{"compound": "CaGe2S3", "space_group": "P-3m1", "method": "GGA-PBEsol", "E_f [eV atom⁻¹]": -0.9}
{"compound": "scheelite-type LuVO₄", "space_group": "I4₁/a, no. 88", "system": "-3.6% biaxial strain parallel to (110)", "method": "mTASK", "calculated direct gap Eg,dir [eV]": 3.256, "lab value": "unstrained LuVO4 (I41/amd): band gap 3.8 eV (single crystal)"}
{"compound": "MoCo2Cu", "space_group": "I4/mmm", "method": "MACE-MPA-0 (machine-learned potential)", "volume per atom [Å³ per atom]": 12}
{"compound": "VP", "space_group": "I41md", "method": "optB86b-vdW", "volume per atom [Å³ per atom]": 13, "lab value": "VP (P63/mmc): volume 13.62 Å³/atom (diffraction)"}
{"compound": "Ir2NiCu2Al5", "space_group": "Cm", "system": "+3% biaxial strain in the (010) plane, other dimensions held", "method": "HSE12s", "D(E) averaged from about 0.2 eV below to about 0.2 eV above EF [states/eV per atom]": 0.290}
{"compound": "UNi4Sn", "space_group": "F-43m", "method": "PBEsol+SOC", "remark": "doubtful: the cells may be in different spin or electronic states, so their differences needn't come from the stated change", "D(E) averaged from about 0.2 eV below to about 0.2 eV above EF [states/eV per atom]": 1.699}
{"compound": "TiAg₆Al", "space_group": "Pmm2, no. 25", "method": "LDA", "remark": "doubtful: it includes the strain energy of another functional's geometry", "E_f [eV atom⁻¹]": 0.0}
{"compound": "MgCu₅S₅Se", "space_group": "P3m1, no. 156", "system": "+0.75% biaxial strain parallel to (0001)", "method": "r²SCAN", "D(E) averaged from about 0.4 eV below to about 0.4 eV above EF [states/eV per atom]": 0.675, "strain-induced change in total energy [meV/atom]": 0.747, "direction-averaged in-plane stress σip (positive for tension) [GPa]": 0.930}
{"compound": "Ba2RuHgN", "space_group": "P4/mmm", "method": "SevenNet-0 (machine-learned potential)", "C44 [GPa]": 10.88, "Poisson's ratio (Hill)": 0.333, "longitudinal wave velocity of the polycrystalline aggregate [km s⁻¹]": 3.185, "S-wave velocity of the polycrystalline material [km s⁻¹]": 1.593, "Debye temperature from elastic wave velocities [K]": 174.3}
{"compound": "Hf4GaO8", "space_group": "F-43m", "system": "-0.5% biaxial strain in the (001) plane", "method": "CHGNet 0.3.0 (machine-learned potential)", "strain-induced change in total energy [meV/atom]": 0.087, "direction-averaged in-plane stress σip (positive for tension) [GPa]": -0.217}
{"compound": "Ti8Ru", "space_group": "I4/mmm", "system": "at 12 GPa", "method": "GFN1-xTB (tight binding)", "volume per atom [Å³ per atom]": 16}
{"compound": "Zr2SSe3", "space_group": "Pmm2", "method": "rVV10", "calculated electronic band gap [eV]": 0.0}
{"compound": "KRbU2O6", "space_group": "Fm-3m", "system": "+3% uniaxial strain along [111], other dimensions held", "method": "GGA-PBEsol", "average nearest-neighbor distance [Å]": 2.344, "d_min(Rb–first shell) [Å]": 3.038, "largest Rb–ligand distance in the first coordination shell [Å]": 3.099}
{"compound": "ZrSnPt₂Se₈", "space_group": "P1, no. 1", "system": "-1% biaxial strain parallel to (001)", "method": "r2SCAN+rVV10", "strain-induced change in total energy [meV/atom]": 1.440, "direction-averaged in-plane stress σip (positive for tension) [GPa]": -0.925}
{"compound": "rhombohedral Bi", "space_group": "R-3m", "system": "+1.5% uniaxial strain along [11-20]", "method": "LDA", "remark": "doubtful: the k-mesh, or the interpolation on it, may be too coarse", "D(E) averaged from about 0.2 eV below to about 0.2 eV above EF [states/eV per atom]": 0.096}
{"compound": "Ca₄Ni₄Al", "space_group": "C2/m, no. 12", "system": "+1.5% biaxial strain in (010), no Poisson relaxation", "method": "HISS", "D(E) averaged from about 0.2 eV below to about 0.2 eV above EF [states/eV per atom]": 0.367, "strain-induced change in total energy [meV/atom]": 3.258, "direction-averaged in-plane stress σip (positive for tension) [GPa]": 1.646}
{"compound": "Sc₂SbPO₆", "space_group": "R3m, no. 160", "method": "HSE", "conduction-band effective mass [m_0]": 1.01}
{"compound": "ScNbCoSi2", "space_group": "C2/m", "method": "PET-OMat-S (machine-learned potential)", "E_f [eV atom⁻¹]": -0.8}
{"compound": "Al3BN4", "space_group": "R3m", "method": "GGA-PBEsol", "calculated direct gap Eg,dir [eV]": 3.661}
{"compound": "Sc₂S₂Te", "space_group": "Immm, no. 71", "method": "AM05", "E_f [eV atom⁻¹]": -1.6}
{"compound": "HfZrVTe6", "space_group": "Cm", "method": "rVV10", "calculated electronic band gap [eV]": 0.0}
{"compound": "CrZn₁₂", "space_group": "Im3̄, no. 204", "method": "r²SCAN", "remark": "not the ground state; doubtful", "bulk modulus K [GPa]": 80}
{"compound": "ScPb₂TaO₆", "space_group": "P2₁/c, no. 14", "method": "MACE-MPA-0+D3(BJ) (machine-learned potential)", "Debye temperature from elastic wave velocities [K]": 376.0}
{"compound": "Hf₃Ga₂", "space_group": "P4/mbm, no. 127", "method": "r²SCAN", "unit-cell parameter a [Å]": 7.226, "lattice parameter c [Å]": 3.660, "mass per unit volume [g/cm^3]": 11.73, "average nearest-neighbor distance [Å]": 2.684, "d_min(Ga–first shell) [Å]": 2.534, "largest Ga–ligand distance in the first coordination shell [Å]": 2.861}